Q: What does r2SCAN, from the optical spectrum give for Cu3GaS4 in I-42m?
A: The free-carrier plasma frequency ωp is 3.62 eV.

Task: estimate the r2SCAN+rVV10 result for CaNbO3 in Pnma.
Answer: density 4.95 g/cm3, decomposition energy (negative if stable) 57 meV/atom, cohesive energy per atom 6.62 eV per atom and density of states at the Fermi level 0.33 per eV per atom

Task: estimate the r2SCAN+rVV10, with PBEsol+U's ε∞ result for orthorhombic Ba2FeSbS5 in #62.
Answer: maximum zone-center phonon frequency with LO-TO splitting 402 cm-1 and largest principal refractive index 2.72

Task: estimate the r2SCAN with independent particles and G0W0's gap, at long wavelengths result for cubic Mg3N2 in #206.
Answer: static birefringence Δn (IPA) 0.000 and long-wavelength refractive index (IPA) 2.07
In experiments on Mg3N2 (Ia-3), the refractive index is 2.3 (film, at 886 nm, spectroscopic ellipsometry).

Task: estimate the DFT (r2SCAN) result for orthorhombic Bi4WO8Te in #30.
Answer: mean atomic volume 16.3 Å³ per atom

Task: estimate the strained cells' levels (r2SCAN, without spin-orbit coupling) result for rhombohedral ordered GeTe0.5Se0.5 in #160 (temperature: 900, bands: hse06, carriers: electrons, doping: 19).
Answer: conduction-band deformation potential 3.0 eV

Task: estimate the r2SCAN with independent particles and HSE06's gap, at 355 nm result for BAsO3 in Pna21 (gap: HSE06, wavelength: 355, thickness: 500).
Answer: refractive index at 355 nm (for photon energies below the direct gap) 1.71 and birefringence Δn at 355 nm for a photon energy below the direct gap 0.145

Q: What does hybrid DFT (HSE06) give for rhombohedral Ga2S3 in #166?
A: The calculated Eg is 0.87 eV.
Measurements on Ga2S3 (Cc) find a band gap of 3.2 eV.

Task: estimate the DFT (r2SCAN) result for the (100) surface of NiCu2Al6 in I4/mmm (no spin).
Answer: surface energy per unit area 1.52 J m-2

Task: estimate the r2SCAN+rVV10 result for monoclinic K4Hf2(O2)F10 in #12.
Answer: modulus of elasticity in shear 23 GPa and Young modulus 59 GPa

Task: estimate the DFT (r2SCAN) result for rhombohedral Co4RuBe20Al4Si in #160.
Answer: formation energy -0.34 eV per atom

Q: What does DFT (r2SCAN) give for LaTe3 in Cmcm?
A: The density is 6.49 g/cm3, the decomposition energy (negative if stable) is -12 meV/atom, the cohesive energy per atom is 3.92 eV per atom and the density of states at the Fermi level is 0.19 per eV per atom.
In the lab, it shows a density of 6.88 g/cm³ (orthorhombic (pseudotetragonal)).